formula, space group, case, method, remark, result, measured
AgCoCuSn, #47, -, PBEsol, -, V/N 14.5 Å^3/atom, -
Li3Pt2, #139, -, PBEsol, -, ΔEf -0.42 eV per atom, -
AlGa3SeTe3, #8, -, rev-vdW-DF2, doubtful: it relaxed to a cell whose proportions differ from the given one's by over 8%, directionally averaged hole effective mass (harmonic mean) 0.189 m0, -
In2CuSb, Amm2, -, PET-OMat-S (machine-learned potential), -, V/N 26.5 Å^3/atom, -
C5H2BrI2N, #14, -, HSE06+D3(BJ), -, V/N 18.0 Å^3/atom, "volume = 18.93 Å³/atom (299 K, diffraction)"
InLaPd2, #166, -, PET-MAD-S 1.6 (machine-learned potential), -, ΔEf -0.84 eV per atom, -
O4TiW, #109, +1.6% isotropic strain within the (001) plane, PET-MAD-S 1.6 (machine-learned potential), -, energy relative to the unstrained structure 13.80 meV/atom; ⟨σ∥⟩ (tension positive) 5.708 GPa, -
Fe2InO6Ta, #146, -, r2SCAN, "doubtful: the run may have ended in a false, metastable or unconverged electronic or spin state", electronic DOS in a window of about ±0.2 eV centered on the Fermi energy 0.974 states/eV per atom; near-EF spin polarization 2.19 %, -
SnGeSc4Te8, R3m, -, LDA, doubtful, average electron effective mass 1.09 m0, -
Cd2SnPbPAs3, P1, +1% biaxial strain in the (001) plane, PBEsol, -, V/N 28.2 Å^3/atom, -
Cl6GaSb, #5, -, r2SCAN, -, directionally averaged hole effective mass (harmonic mean) 2.972 m0, -
C28H15N5, P-1, -, rVV10, -, theoretical energy band gap 0.00 eV, -
C2H4O2SSe, #7, pressurized to 4.5 GPa, RS-DDH, -, theoretical energy band gap 4.97 eV, -
MgTiZn, P4/nmm, -, r2SCAN+rVV10, -, ΔEf -0.11 eV per atom, -
Ag2FeNi, #99, -, PBEsol, -, calculated density 9.912 g cm⁻³; mean nearest-neighbour distance 2.555 Å; lattice parameter a 2.740 Å; c 7.369 Å; Ag-site bond length averaged over the 12 nearest neighbours 2.784 Å, -
Cu2MgSSe3Si, #8, "Cm configuration, 50% heteroatomic pairs", r2SCAN+D4, -, energy relative to the Cm ordering with 67% unlike pairs 20.32 meV/atom, -
I5Nb, #2, -, rev-vdW-DF2, -, V/N 37.8 Å^3/atom, volume = 37.95 Å³/atom (diffraction)
Al5Ni3, #12, -, PBEsol, -, electronic DOS in a window of about ±0.2 eV centered on the Fermi energy 0.327 states/eV per atom, -
Sr5Ag, P4/mmm, +2% biaxial strain in the (100) plane, r2SCAN, doubtful, energy relative to the unstrained structure 4.636 meV/atom, -
ClF3Si, #36, pressurized to 3 GPa, LDA, -, average electron effective mass 0.95 m0, -
Cs3NaSe4, #71, -, B1WC, -, theoretical energy band gap 1.63 eV, -
Pb3Nb2TiO9, P-3m1, -, r2SCAN, -, elastic modulus C33 249.6 GPa; elastic modulus C44 83.34 GPa; νH 0.350; vL (polycrystal) 5.645 km/s; S-wave velocity of the polycrystalline material 2.708 km/s; elastic-constant Debye temperature TD 385.7 K, -
CoGdPbSi2, #39, pressurized to 10 GPa, PBEsol+U+SOC, -, electronic DOS in a window of about ±0.2 eV centered on the Fermi energy 0.368 states/eV per atom; largest single-site spin moment (m_max) 6.860 μ_B; magnitude of the largest atomic orbital magnetic moment 0.004 μ_B, -
ScInAl2O6, Cm, -, PBEsol, -, V/N 10.6 Å^3/atom, -
Nb2S7SeSn2, #156, -, r2SCAN+D3(BJ), -, calculated density 4.712 g cm⁻³; mean nearest-neighbour distance 2.545 Å; lattice parameter a 3.469 Å; c 24.58 Å; Sn-site bond length averaged over the 6 nearest neighbours 2.571 Å, -
α-CO, -, -, HSE06, doubtful: it includes the strain energy of another functional's geometry, ΔEf -0.34 eV per atom, -
V3N, P-6m2, -, HSE06, -, electronic DOS in a window of about ±0.2 eV centered on the Fermi energy 0.777 states/eV per atom; Fermi-surface average of vF 3.167 10⁵ m/s, -
Na2SrO2, P-3m1, -, MACE-MPA-0 (machine-learned potential), -, K0 65 GPa, -
Au3Ca2In2Pd, #156, pressurized to 2 GPa, HSE06, -, V/N 21.5 Å^3/atom, -
gamma-MnS, P63mc, at 3 GPa, WC, not the ground state, electronic DOS in a window of about ±0.2 eV centered on the Fermi energy 0.746 states/eV per atom; Fermi-surface average of vF 2.322 10⁵ m/s; near-EF spin polarization -38.90 %, -
CdSeSi, #156, pressurized to 1 GPa, PBEsol, -, V/N 20.2 Å^3/atom, -
Cr2F7K, #65, -, HSE12s, not the ground state, largest single-site spin moment (m_max) 2.616 μ_B, -